First-principles data

Calculations on rhombohedral Mn$_5$CoNi (R3m) with LDA yield a DOS near E$_F$ (about ±0.2 eV) of 1.455 states/eV per atom.
With r2SCAN, we obtain for monoclinic FeCo$_4$Pd$_8$ (C2/m) (8 GPa) a computed band gap E$_g$ of 0.00 eV.
Calculations on tetragonal Ag$_5$Al$_2$ (I4/mmm) (7.5 GPa) with r²SCAN+SOC yield an average volume per atom of 15.6 Å³/atom.
With HSE06, we obtain for orthorhombic Pd$_2$ZrPb$_3$ (Fmm2) a heat of formation of -0.31 eV/atom.
Calculations on orthorhombic Sr$_4$Al$_5$Si (Amm2) with PBEsol yield a DOS near E$_F$ (about ±0.2 eV) of 0.592 states/eV per atom.
Calculations on monoclinic CsCr$_5$S$_8$ (C2/m) (0.5 GPa) with PBEsol yield an average volume per atom of 18.3 Å³/atom. Experimentally, CsCr5S8 (C2/m) at ambient pressure has a volume of 18.73 Å³/atom (diffraction).
With LDA, we obtain for cubic ZrIr$_7$ (Fm$\bar{3}$m) a DOS near E$_F$ (about ±0.2 eV) of 0.757 states/eV per atom.
With GAM, we obtain for Ba5AgZn4 (P4/mmm) a heat of formation of -0.02 eV/atom.
Calculations on BaLuFe₂O₅ (P4/mmm, tetragonal) with PBEsol+SOC yield a net spin moment of 0.76 μB/atom.
With r2SCAN, we obtain for tetragonal BaLa$_5$O$_8$ (I$\bar{4}$) a heat of formation of -3.32 eV/atom.
Calculations on tetragonal ZrMn$_2$Cd$_3$ (P4/mmm) with PBEsol yield a net spin moment of 0.00 μB/atom.
Calculations on BaCa3S4 (Cmmm) (Imma order) with HSE06 yield a computed band gap E$_g$ of 3.21 eV.
With SevenNet-l3i5 (machine-learned potential), we obtain for Ba2HfSnS6 (Pmn21) a heat of formation of -1.46 eV/atom.
Calculations on trigonal W$_3$S$_2$Se$_4$ (P3m1) (+1.5% uniaxial strain parallel to [11$\bar{2}$0]) with HSE06+D3 yield a computed band gap E$_g$ of 1.08 eV.
Calculations on MgPb2ZnTe4 (Pmm2) with B3LYP yield a computed band gap E$_g$ of 1.55 eV.
With r2SCAN, we obtain for AgInSe2 (Amm2) an average volume per atom of 28.3 Å³/atom. In the lab, AgInSe2 (I-42d) shows a volume of 27.00 Å³/atom (diffraction).